{"compound": "SnSSe", "space_group": "P-3m1", "method": "optB88-vdW", "V/N [Å^3/atom]": 25.4}
{"compound": "4H-SiC", "space_group": "P63mc", "system": "+1.6% uniaxial strain along [1-100]", "method": "MACE-MPA-0 (machine-learned potential)", "V/N [Å^3/atom]": 10.7, "lab value": "unstrained SiC (24-layer polytype, R3m): volume 10.37 Å³/atom (diffraction)"}
{"compound": "niobium ruthenium oxide (NbRuO4)", "space_group": "Cmmm", "system": "+1% isotropic strain within the (010) plane", "method": "DFT (r2SCAN)", "V/N [Å^3/atom]": 11.4}
{"compound": "LiCo2Ga3O8", "space_group": "Pmna", "method": "PBE+U", "V/N [Å^3/atom]": 9.7}
{"compound": "W3MoS6Se2", "space_group": "Imm2", "system": "-2% isotropic strain within the (010) plane", "method": "DFT (LDA)", "V/N [Å^3/atom]": 17.1}
{"compound": "AlB2N3", "space_group": "Cmcm", "method": "DFT (LDA)", "V/N [Å^3/atom]": 9.0}
{"compound": "gold", "space_group": "Im-3m", "method": "DFT (PBE)", "V/N [Å^3/atom]": 18.0, "lab value": "Au (Fm-3m): volume 16.88 Å³/atom (293 K, diffraction)"}
{"compound": "tin magnesium titanium telluride (SnMgTiTe4)", "space_group": "R3m", "method": "rVV10", "V/N [Å^3/atom]": 30.5}
{"compound": "Pb3STe2", "space_group": "I4/mmm", "method": "DFT (PBE)", "V/N [Å^3/atom]": 32.6}
{"compound": "Ti-Rh-Al compound TiRhAl2", "space_group": "R-3m", "method": "PET-OMat-S (machine-learned potential)", "V/N [Å^3/atom]": 15.5}
{"compound": "Ge2SiN4", "space_group": "Pm", "system": "+1% isotropic strain within the (001) plane", "method": "SevenNet-l3i5+D3(BJ) (machine-learned potential)", "V/N [Å^3/atom]": 11.9}
{"compound": "Ge3Si", "space_group": "P3m1", "method": "PET-OMAD-S (machine-learned potential)", "V/N [Å^3/atom]": 22.0}
{"compound": "Rb2TeBrF6", "space_group": "Fm-3m", "method": "SevenNet-0 (machine-learned potential)", "V/N [Å^3/atom]": 24.3}
{"compound": "Zr4TaC5", "space_group": "I4/mmm", "system": "-1.6% uniaxial strain along [100]", "method": "SevenNet-0 (machine-learned potential)", "V/N [Å^3/atom]": 12.6}
{"compound": "ScInGa2O6", "space_group": "Cm", "system": "-1% biaxial strain in the (001) plane", "method": "SevenNet-0+D3(BJ) (machine-learned potential)", "V/N [Å^3/atom]": 12.0}
{"compound": "CrTiNbN3", "space_group": "P-3m1", "system": "+1.2% uniaxial strain along [0001]", "method": "PET-OMat-S (machine-learned potential)", "V/N [Å^3/atom]": 9.8}
{"compound": "Pd", "space_group": "Fm-3m", "method": "DFT (PBEsol)", "V/N [Å^3/atom]": 14.5, "lab value": "volume 14.75 Å³/atom (diffraction)"}
{"compound": "ordered MoS0.25Se1.75", "space_group": "P3m1", "system": "+0.5% isotropic strain within the (0001) plane", "method": "PBE+D3(BJ)", "V/N [Å^3/atom]": 19.5}
{"compound": "silver gold telluride (AgAuTe)", "space_group": "Cmcm", "system": "-1.5% strain applied along the [001] axis", "method": "PET-OMat-S+D3(BJ) (machine-learned potential)", "remark": "doubtful: it relaxed to a cell whose proportions differ from the given one's by over 8%", "V/N [Å^3/atom]": 23.7}
{"compound": "ScAlNb2O8", "space_group": "C222", "system": "+3.6% biaxial strain in the (010) plane", "method": "PET-OMat-S (machine-learned potential)", "V/N [Å^3/atom]": 13.1}
{"compound": "Ca2HfZrO6", "space_group": "P4/mmm", "method": "MACE-MPA-0 (machine-learned potential)", "V/N [Å^3/atom]": 14.1}
{"compound": "potassium gold gallium hydride (K2AuGaH6)", "space_group": "Fm-3m", "system": "under an applied pressure of 3 GPa", "method": "DFT (PBE)", "V/N [Å^3/atom]": 11.6}
{"compound": "indium lithium oxide (InLiO)", "space_group": "C2/m", "system": "under an applied pressure of 4 GPa", "method": "PET-OMat-S (machine-learned potential)", "V/N [Å^3/atom]": 15.7}
{"compound": "GeZn2O3", "space_group": "P6_3mc", "method": "DFT (PBEsol)", "V/N [Å^3/atom]": 13.1}
{"compound": "Ga4NPAs2", "space_group": "I-4", "method": "PBE+D4", "V/N [Å^3/atom]": 18.8}
{"compound": "ordered Ge0.875Si0.125", "space_group": "P3m1", "method": "GFN1-xTB (tight binding)", "V/N [Å^3/atom]": 24.0}
{"compound": "titanium niobium nitride (TiNbN2)", "space_group": "C2/m", "method": "AM05", "V/N [Å^3/atom]": 9.9}
{"compound": "yttrium niobium selenide (YNbSe4)", "space_group": "Cmc2_1", "system": "under an applied pressure of 1.5 GPa", "method": "PET-OMat-S (machine-learned potential)", "V/N [Å^3/atom]": 24.7}
{"compound": "strontium hafnium titanium oxide (Sr2HfTiO6)", "space_group": "I4/m", "system": "-1% isotropic strain within the (001) plane", "method": "DFT (PBEsol)", "V/N [Å^3/atom]": 12.5}
{"compound": "ScB2P3", "space_group": "Cmcm", "method": "rev-vdW-DF2", "V/N [Å^3/atom]": 15.0}
{"compound": "BaSc2TiO6", "space_group": "R32", "system": "at 5 GPa", "method": "DFT (PBE)", "V/N [Å^3/atom]": 12.9}
{"compound": "SnGeSi4", "space_group": "Cm", "system": "+0.8% strain applied along the [100] axis", "method": "DFT (r2SCAN)", "V/N [Å^3/atom]": 24.6}